PBEsol run on In4Ga2P3As3 (P3m1, No. 156) finished: ΔE_f = -0.22 eV per atom
PET-MAD-S 1.6 (machine-learned potential) run on ScAgGa (P-6m2, No. 187), -0.75% uniaxial strain along [1-100] finished: lowest zone-center optical phonon frequency (negative if imaginary) = 73.85 cm⁻¹
PBEsol+U run on AgCuGa2O4 (P-6m2, No. 187) finished: theoretical bandgap energy = 0.97 eV
r2SCAN run on CaMgIn (P4/nmm, No. 129) (remark: without LO-TO splitting) finished: highest-frequency Γ mode without LO–TO splitting = 237 cm⁻¹
GW (G₀W₀@r2SCAN) run on YScAl2N4 (P2/m, No. 10), +2.4% biaxial strain in the (001) plane finished: theoretical smallest valence-to-conduction band gap at the same k-point = 1.772 eV
r2SCAN run on Sc2ZrIn (P4/mmm, No. 123), +2% biaxial strain in the (001) plane finished: strain perpendicular to the (001) plane = -2.927 %
r2SCAN+SOC run on BaSrAgGe (R3m, No. 160) finished: average volume per atom = 39.3 Å3/atom
r2SCAN+D3(BJ)-ATM+SOC run on InGa3Se4I4 (P1) finished: theoretical bandgap energy = 1.33 eV
PBEsol run on MgGa2HfO6 (R3, No. 146), +1.2% uniaxial strain along [11-20] finished: lowest zone-center optical phonon frequency (negative if imaginary) = 139.2 cm⁻¹, mean electronic dielectric constant ε_∞ = 4.326, orientationally averaged refractive index in the long-wavelength limit = 2.080
PBEsol run on TiAl3-type VPt3, +2% biaxial strain in the (100) plane finished: lowest zone-center optical phonon frequency (negative if imaginary) = 105.6 cm⁻¹
HSE06 run on Ba2SF2 (P-3m1, No. 164), on the lattice of Sr2SF2 finished: theoretical smallest valence-to-conduction band gap at the same k-point = 4.543 eV
PBEsol run on ScBiO3 (Cc), -1.5% biaxial strain in the (100) plane finished: average volume per atom = 13.2 Å3/atom [observed: unstrained ScBiO3 (C2): volume 13.73 Å³/atom (diffraction)]
HSE06 run on Cs2LaBiS4 (P2/m, No. 10), on the lattice of Cs2LaBiSe4 finished: theoretical smallest valence-to-conduction band gap at the same k-point = 2.547 eV
PBEsol run on Y2AgAuTe (P-6m2), at 1.5 GPa finished: lowest zone-center optical phonon frequency (negative if imaginary) = 43.48 cm⁻¹
OFR2 run on Sn3Ge2C (I-4m2, No. 119) finished: DOS near E_F (about ±0.2 eV) = 0.135 states/eV per atom
PBEsol run on Ga2BP3 (Cmc2_1, No. 36), +0.75% uniaxial strain along [010] (remark: without LO-TO splitting) finished: highest-frequency Γ mode without LO–TO splitting = 697 cm⁻¹
HSE06 run on TiIn4N5 (I-4m2, No. 119) (remark: doubtful: a missing or small moment may come from starting with too little spin, or none; without LO-TO splitting) finished: highest-frequency Γ mode without LO–TO splitting = 599 cm⁻¹
HSE06 run on Ba2SnPbO6 (C2/m, No. 12), -2% uniaxial strain along [100] finished: average volume per atom = 14.6 Å3/atom
r2SCAN run on potassium lanthanum sulfide (KLaS2) (R-3m, No. 166), -1.5% uniaxial strain along [1-100] finished: average volume per atom = 29.0 Å3/atom [observed: unstrained KLaS2 (R-3m): volume 28.79 Å³/atom (300 K, diffraction)]
PET-MAD-S 1.6 (machine-learned potential) run on Si4GeSn3 (P2, No. 3), +2.4% uniaxial strain along [001] finished: average volume per atom = 25.8 Å3/atom
SG4 run on NiAs-type PtSn (P6_3/mmc, No. 194), +0.75% biaxial strain in the (0001) plane finished: theoretical bandgap energy = 0.00 eV [observed: unstrained PtSn (B8_1, P63/mmc): band gap 0 eV (a metal, no gap)]
PET-OMAD-S (machine-learned potential) run on Cd2Hg2ZnS5 (R3m) finished: average volume per atom = 23.8 Å3/atom
PBEsol+D3 run on Cs3SeO4H (P-43m) finished: ΔE_f = -1.19 eV per atom
PET-OMAD-S (machine-learned potential) run on Cd4HgSTe4 (R3m, No. 160) finished: Hill shear modulus = 13.58 GPa, modulus of elasticity (Hill average) = 36.82 GPa, elastic modulus C11 = 64.16 GPa, elastic modulus C12 = 32.37 GPa, elastic modulus C13 = 29.66 GPa, elastic modulus C33 = 72.21 GPa